DFT results

According to HSE06, inverse spinel dimagnesium titanate (Imma) has a calculated smallest direct gap of 4.40 eV. According to r2SCAN+rVV10, CrTiF5 (#15) has a calculated smallest direct gap of 0.93 eV. At the HSE06 level, ordered HgAu$_{2}$Se$_{0.5}$S$_{1.5}$ (P2$_{1}$) shows a calculated smallest direct gap of 1.95 eV. According to HSE06, Li3VS4 (I-42m) has a calculated smallest direct gap of 2.83 eV. According to r2SCAN+rVV10, sodium lanthanum disulfide (NaLaS$_{2}$) (R3m) has a calculated smallest direct gap of 3.07 eV. According to HSE06, Bi$_{3}$AlO$_{6}$ (R3) has a calculated smallest direct gap of 3.30 eV. According to HSE06, As2SeS2 (C2) has a calculated smallest direct gap of 1.91 eV. According to HSE06, CsZnScTe3 (Cmcm) has a calculated smallest direct gap of 1.78 eV. According to HSE06, LiScSe$_{2}$ (Imma) has a calculated smallest direct gap of 1.17 eV. According to HSE06, Na$_{2}$Tl$_{4}$(CO$_{3}$)$_{3}$ (Cm) has a calculated smallest direct gap of 4.15 eV. According to PBE, trisodium vanadate (Na$_{3}$VO$_{4}$) (Pmn2$_{1}$) has a calculated smallest direct gap of 4.06 eV. At the HSE06 level, BaCaPb (Pnma) shows a calculated smallest direct gap of 0.67 eV. According to HSE06, SrAlSiN3 (P21) has a calculated smallest direct gap of 4.75 eV. At the PBE level, Ba$_{2}$UO$_{2}$(PO$_{4}$)$_{2}$ (C2/m) shows a calculated smallest direct gap of 2.19 eV. Measurements on SrIBr (Pnma) find an optical gap of 5.7 eV (78 K). According to HSE06+D3, strontium bromoiodide (SrIBr) (Pnma) has a calculated smallest direct gap of 4.48 eV, a density ρ of 5.14 g/cm³ and a formation energy with respect to competing phases of -16 meV per atom. At the r2SCAN level, Li5ReO6 (C2/m) shows a calculated smallest direct gap of 2.74 eV.